Simulation summary

compound  space group  case  method  computed energy gap [eV]  measured
BaCaAgBi  F-43m  -  PBEsol  0.00  -
SnPb$_{3}$S$_{4}$  Amm2  (001) in-plane biaxial strain of +1.6%  rVV10  0.94  -
TaInO$_{4}$  Cmmm  uniaxially strained by -1% along [100]  HSE06  4.13  -
Mg4TiAg  P4/mmm  -  HSE06  0.00  -
W  Im-3m  -  HSE06  0.00  band gap = 0 eV (a metal, no gap)
ScAsSSe$_{3}$  P1  -  GW (G0W0 from r2SCAN)  1.46  -
IrRbS$_{2}$  R3m  -  HISS  2.93  -
Al$_{3}$InP$_{3}$Sb  P3m1  -  r2SCANh  1.18  -
VW$_{3}$Se$_{4}$Te$_{4}$  Pmm2  -  HSE06  0.00  -
Ba5Bi2OTe  P4/mmm  -  HSE06  0.98  -
Au$_{3}$P$_{2}$  P-4m2  -  BEEF-vdW  0.00  -
SnPb$_{3}$Te$_{4}$  P4/mmm  -  HISS  0.79  -
SnMg$_{2}$GeN$_{4}$  Pmn2$_{1}$  -  HSE06  2.78  -
CsNaIn2O2  Cm  -  r2SCAN+D3(BJ)  0.96  -
ZnPbSn2P3Sb  P1  -0.5% biaxial strain in the (100) plane  SOGGA11-X  1.85  -
SnCdO$_{2}$  I-42d  in the CdZnO$_{2}$ lattice  LDA  0.00  -
ScZn2Si  P4/mmm  -  LDA  0.00  -
SrS2  C2/c  -  HSE06  2.52  SrS2 (C2/c): band gap = 2.47 eV (nanostructure, diffuse reflectance)
BeHgSi2P4  I-4  -  TASK  1.76  -
GaY$_{2}$N$_{3}$  Immm  -  PBEsol  0.95  -
V$_{3}$TaS$_{4}$Se$_{4}$  P3m1  -  HSE06+D3(BJ)  0.00  -
InPd$_{2}$La  R-3m  -  LDA  0.00  -
Zn$_{3}$MgS$_{2}$Se$_{2}$  C2  -  SG4  1.86  -
AlScMgO$_{4}$  R3m  -  HSE06  6.11  -
MnRhSb  F-43m  -  HSE03  0.00  -
RaSrSTe  R3m  +3% uniaxial strain along [0001]  HSE06  2.41  -
2H-Si  -  (10-10) in-plane biaxial strain of +3%  HLE17  1.16  unstrained Si (4-layer polytype, P63/mmc): band gap = 1.2 eV (optical transmission)
Rb2SiCl6  Fm-3m  -  RS-DDH  6.39  -
Sr5AsP7  Cm  -  GW (G0W0 from r2SCAN)  1.96  -
YScAlN3  P3m1  -  LDA  0.20  -
IrV$_{2}$C  R3m  uniaxially strained by +1% along [11-20]  LDA  0.00  -
CuIrMg$_{4}$Ge$_{2}$  P-6m2  -  LDA  0.00  -